crystal  case  method  calculated band gap [eV]  lab value
1T-SnSSe  (0001) biaxial strain, ε = +1.2%  HSE06@PBE  1.34  SnSSe (alloy, P-3m1): band gap 1.59 eV (nanostructure, diffuse reflectance)